{"compound": "post-aragonite calcium carbonate", "system": "at 6 GPa", "method": "r²SCAN", "volume [Å³ per atom]": 10, "experimental value": "CaCO3 (R-3c) at ambient pressure: volume 12.27 Å³/atom (diffraction)"}
{"compound": "Y2Sn3", "space_group": "Cmcm", "method": "HISS", "volume [Å³ per atom]": 28}
{"compound": "SnGeCSi5", "space_group": "P222", "system": "-3% uniaxial strain along [001]", "method": "r²SCAN", "volume [Å³ per atom]": 19}
{"compound": "Y2Al3InN6", "space_group": "P1", "method": "PET-OMAD-S (machine-learned potential)", "volume [Å³ per atom]": 13}
{"compound": "NiAs-type IrSn", "space_group": "P63/mmc", "system": "+1.5% biaxial strain in the (11-20) plane", "method": "HSE", "volume [Å³ per atom]": 19, "experimental value": "unstrained IrSn (P63/mmc): volume 19.05 Å³/atom (diffraction)"}
{"compound": "ClFeMoS₄", "space_group": "P4/nmm", "method": "r²SCAN+rVV10", "volume [Å³ per atom]": 25}
{"compound": "CuNi₂Ti₅", "space_group": "P4/mmm", "method": "r²SCAN", "volume [Å³ per atom]": 14}
{"compound": "coronene (C₂₄H₁₂)", "space_group": "P2₁/c", "system": "at 6 GPa", "method": "r²SCAN+rVV10", "remark": "doubtful: the cell isn't fully relaxed", "volume [Å³ per atom]": 8, "experimental value": "C24H12 (P21/c) at ambient pressure: volume 9.85 Å³/atom (diffraction)"}